Calculated properties

* Fr<sub>4</sub>Mg<sub>2</sub>Se<sub>3</sub>S (Cm): PET-MAD-S 1.6 (machine-learned potential) cell volume per atom 37.8 Å^3/atom
* Mn<sub>5</sub>Fe<sub>2</sub>Co<sub>3</sub> (P4/mmm), under biaxial strain of -2% in the (100) plane: DFT (PBEsol) DOS spin polarization near E<sub>F</sub> 74.87 %, maximum spin magnetic moment on a single atom 2.596 μB, elastic strain energy 7.823 meV per atom, avg. in-plane stress (+ = tension) -5.571 GPa
* C4O2S4 (P21/c): rVV10 cell volume per atom 16.5 Å^3/atom; vs experiment: volume 17.27 Å³/atom (293 K, diffraction)
* Hg<sub>2</sub>Mg<sub>2</sub>S<sub>3</sub>Te (P4mm), same cell size and shape as Hg<sub>2</sub>Cd<sub>2</sub>S<sub>3</sub>Te: HSE06 hybrid DFT calculated E<sub>g</sub> 0.00 eV